DFT results

* L12 AlCo3, (001) plane strained biaxially by +1.5%: DFT (PBEsol) volumetric mass density 7.703 g/cm³, mean NN distance 2.478 Å, minimum distance from Co to its nearest neighbors 2.478 Å, distance from Co to its farthest first-shell neighbor 2.531 Å, out-of-plane strain normal to (001) -2.790 %
* Mg4SSe3 [Amm2, orthorhombic], (001) plane strained biaxially by +2.4%: DFT (PBEsol) volume per atom 25 A^3/atom
* Ni3Co [P63/mmc], +2.4% biaxial strain in the (0001) plane: DFT (PBEsol) out-of-plane strain normal to (0001) -1.670 %
* VMo2C2 [R-3m, rhombohedral]: SevenNet-l3i5 (machine-learned potential) heat of formation -0.3 eV/atom
* Zr6CN5 [C2/m, monoclinic], [010] axis strained uniaxially by +1%: DFT (PBEsol) density of states within about 0.4 eV of the Fermi energy 0.287 states/eV per atom, E(ε) − E(0) 1.402 meV per atom, uniaxial normal stress (compression negative) 3.886 GPa
* SiO2 [P6222], +2.4% uniaxial strain along [0001]: Vashishta (force field) volume per atom 13 A^3/atom [measured: unstrained SiO2 (P6222): volume 13.23 Å³/atom (diffraction)]
* Ca2In3GaB4O14 [R3, rhombohedral]: SevenNet-0 (machine-learned potential) lowest ω_opt(Γ) (< 0 if imaginary) -53.35 cm-1
* Ta3W [Immm, orthorhombic]: HSE06 hybrid DFT transverse elastic wave velocity in the polycrystal 2.306 km/s, Debye characteristic temperature from elastic data 296.4 K